First-principles data

Crystal	Symmetry	Theory	Result	observed
CuAl2-type Zr2Ni	-	revTPSS	modulus of elasticity in shear (isotropic) 26.2 GPa; Young's modulus (isotropic average) 73.8 GPa; isotropic Poisson's ratio 0.406; elastic stiffness coefficient c11 178 GPa; elastic stiffness coefficient c12 135 GPa; elastic stiffness coefficient c13 93.6 GPa	C11 = 159 GPa (CuAl2 (C16) type), C12 = 128.2 GPa (single crystal, 293 K), C13 = 85.7 GPa (single crystal, 293 K); Zr2Ni (I4/mcm): Young's modulus = 76.82 GPa (polycrystal, film, nanoindentation)
orthorhombic BaI2	Pnma	vdW-DF3-opt2	E_f -1.87 eV per atom	formation enthalpy = -144 kcal/mol, or -2.081 eV/atom (PbCl2 type, 298 K)
orthorhombic bixbyite Mn2O3	-	BEEF-vdW	mean atomic volume 10.8 Å3/atom	volume = 10.43 Å³/atom (diffraction)
Ti3GeC2 MAX phase	-	r²SCAN, at 300 K with vibrations	mean atomic volume 12.4 Å3/atom	-